- Zn3AsS2 (space group Imm2, #44), start: r²SCAN: G₀W₀@r2SCAN quasihole lifetime at 2 eV from one-shot GW 2.5 fs, hole λ_inel (2 eV, G₀W₀) 0.9 nm, electron IMFP at 5 eV (G0W0) 2.1 nm
- Ba5Ni6O12 (space group P1, #1): r2SCAN+U atomic volume 16.4 Å^3/atom
- Ti2TaN3 (space group Immm, #71): r²SCAN ΔH_f -1.66 eV atom⁻¹
- SiS2 (space group Pna21), wavelength: 248, thickness: 2000, diameter: 50, bias: 3, gap: HSE06, bands: semilocal: a photodiode's simulation (drift-diffusion, with HSE06's gap and AMSET on r2SCAN's bands) photodiode 3 dB bandwidth 1.54 GHz, quantum efficiency at a wavelength of 248 nm 100 %, efficiency-bandwidth product 1.54 GHz, saturation photocurrent density 75.5 A/cm²
- Cu(BF4)F (space group C2/c, #15): HSE06, on the structure from r2SCAN+U+rVV10 clamped-ion dielectric permittivity ε(∞) 2.00
- HfZr2TiPt4 (space group Pm, #6), spin-orbit: if heavy: Eliashberg theory (on r2SCAN's linear response, with PBEsol's spin-orbit correction) r2SCAN superconducting transition temperature from isotropic Eliashberg theory including any spin-orbit correction 0.0 K, anisotropic Migdal–Eliashberg critical temperature T_c (r²SCAN, SOC-corrected where applicable) 0.1 K, r2SCAN e-ph coupling parameter λ (incl. SOC correction, if any) 0.37, Allen-Dynes logarithmic average frequency ω_ln (r2SCAN, any SOC correction included) 12.0 meV, Sommerfeld coefficient γ (r2SCAN, SOC-corrected where applicable) 14.19 mJ/(mol K²), twice the first moment of the Eliashberg function α²F(ω) 95 meV²
- Ge2Te3 (space group R-3, #148): Boltzmann equation in r2SCAN+rVV10 relative coherence contribution to the lattice thermal conductivity at 300 K (BTE, r2SCAN) 12.00 %, ratio of maximum to minimum directional lattice thermal conductivity at 300 K from the Boltzmann transport equation with the r2SCAN functional 1.86, κ_lat along the lowest-conductivity axis (T = 300 K, BTE, r²SCAN) 0.50 W/m·K, average relative linewidth ⟨Γ/ω⟩ at 300 K from the r2SCAN phonon Boltzmann equation 1.50 %, κ_l,avg (300 K, phonon BTE, r2SCAN) 0.78 W/m·K
- Ti10O13N3 (space group Cm): r²SCAN hyperbolic bandwidth 0.34 eV, CIELAB chroma 8, perceptual lightness L* 49, a* 5, b* color value (+ yellow, − blue) 6, lowest principal plasma energy 0.39 eV
- Li2Hg2SnSe5 (space group C2, #5), temperature: 300: Boltzmann equation in PET-MAD, on a structure that the potential relaxed and DFT didn't isotropic average of the lattice thermal conductivity κ_l at 300 K from MLP-based BTE calculations 0.46 W/m·K, highest principal lattice thermal conductivity at 300 K from the Peierls–Boltzmann equation with a machine-learned force field 0.49 W/m·K, phonon thermal conductivity κ_ph in the direction where it is lowest, from the Boltzmann equation with an ML potential at 300 K 0.41 W/m·K, κ_L,max/κ_L,min at 300 K (MLIP, BTE) 1.20, Tr(κ_L)/3 of the isotope-pure crystal at 300 K from the phonon Boltzmann equation with an ML interatomic potential 0.46 W/m·K, average phonon broadening relative to mode frequency at 300 K from the BTE with a machine-learning force field 6.62 %
- Ca2N (space group R-3m): PBEsol electron-phonon resistivity at 300 K along the direction of highest conductivity 7.57 μΩ cm, ratio of the largest to the smallest principal resistivity 15.76, phonon-limited electrical resistivity at 77 K from the Ziman formula 0.98 μΩ cm, temperature coefficient of the phonon-limited resistivity at 300 K 0.409 % per K, τ_Drude(300 K) 61.5 fs, ħω_p (PBEsol) 2.69 eV; vs expt.: plasma energy = 2.78 eV (Drude-Lorentz fit to reflectivity)
- SnGeSe2 (space group R3m, #160), temperature: 900, bands: hse06, carriers: electrons, doping: 19: strained cells' levels (r2SCAN, without spin-orbit coupling) deformation potential Ξ of the conduction band 2.5 eV
- β-SiC: HSE06 with spin-orbit coupling where it matters, at 300 K density of states effective mass of holes calculated with the HSE06 hybrid functional 2.83 m₀
- LuTaO4 (space group P2/c, #13): HSE06 computed smallest valence-to-conduction band separation at the same k-point 6.17 eV, computed energy gap including spin-orbit interaction 6.02 eV, mass per unit volume 9.39 g/cc, E_hull (compound itself excluded from the hull) -60 meV atom⁻¹; vs expt.: LuTaO4 (phase not stated): density = 9.75 g/cm³
- Y2Sc4Si6O21 (space group C2/m, #12): HSE06 computed E_g 6.45 eV
- Sc2S3 (space group C2/m, #12), (40-1) face: r²SCAN surface energy per unit area 0.50 J/m²
- CuTaCOF6 (space group P213): r2SCAN+U+rVV10 mass per unit volume 3.79 g/cc, E_hull (compound itself excluded from the hull) 88 meV atom⁻¹
- ZnGaNOF6 (space group Pnma, #62): r2SCAN+rVV10 mass per unit volume 3.74 g/cc, E_hull (compound itself excluded from the hull) -7 meV atom⁻¹, cohesive energy per atom 3.89 eV atom⁻¹
- Ba3Bi4O12 (space group Pmm2): r²SCAN shear modulus of elasticity 66 GPa, E 167 GPa
- Ca4Pb3Ti3Ta5O24F3 (space group P1, #1): r²SCAN mass per unit volume 6.71 g/cc, E_hull (compound itself excluded from the hull) 38 meV atom⁻¹, cohesive energy per atom 6.46 eV atom⁻¹
- Ti2TaRe3 (space group P4/mmm, #123): Meep, on r2SCAN ER of the wire-grid polarizer (WGP) at 365 nm 55.2 dB, transmittance of the wire-grid polariser at a wavelength of 365 nm 57 %
- HgZnBe2S4 (space group I-42m, #121): r²SCAN magnetization M 0.00 μB per atom
- Zn3AlSe4 (space group P-43m, #215): r²SCAN shear modulus of elasticity 4 GPa, E 13 GPa
- CaTm5MgS8 (space group P42/mmc, #131): r²SCAN lowest principal plasma energy 3.40 eV, median-to-maximum ratio of the plasma frequencies along the three principal axes 0.81, solar-weighted absorptance of a planar surface 54 %, daylight transmittance at a film thickness of 200 nm 8 %, plasmonic FOM (−Re ε/Im ε) at 555 nm 0.00, R at 555 nm 9 %
- Mg3P16Te3 (space group Pmn21): an independent-particle absorption spectrum (r2SCAN+rVV10, shifted to HSE06's gap) computed energy of the absorption threshold above the fundamental gap 0.01 eV, birefringence value (Δn) at λ = 589 nm 0.730, refractive index at 589 nm 3.24
- CsBe2I5 (space group P31m, #157), temperature: 300: Boltzmann equation in the hybrid HSE06 HSE06-BTE average phonon linewidth normalized by frequency at 300 K 9.40 %
- Cd3ZnSe4 (space group P-43m, #215): r²SCAN atomic volume 27.2 Å^3/atom
- ZnInGaAsPS (space group Cm, #8): HSE06 computed E_g 1.55 eV
- Sc3P2S (space group P63/mmc): r²SCAN ρλ product 24.8 10⁻¹⁶ Ω m², resistivity times electron mean free path along the axis where the product is smallest 17.6 10⁻¹⁶ Ω m², (ρλ)_max (worst axis) 137.2 10⁻¹⁶ Ω m², spin polarization of the current (negative for minority spin) 0.00 %
- Sc2GaAl (space group Fm-3m), (100) surface: r2SCAN+rVV10 surface energy per unit area 1.73 J/m²
- MnCrNbO6 (space group P42nm): r2SCAN+U shear modulus of elasticity 115 GPa, E 295 GPa
- PbBi3 (space group Im-3m, #229): r2SCAN+rVV10 shear modulus of elasticity 21 GPa, E 56 GPa
- BiScCl6 (space group P-31c, #163): r²SCAN E 11 GPa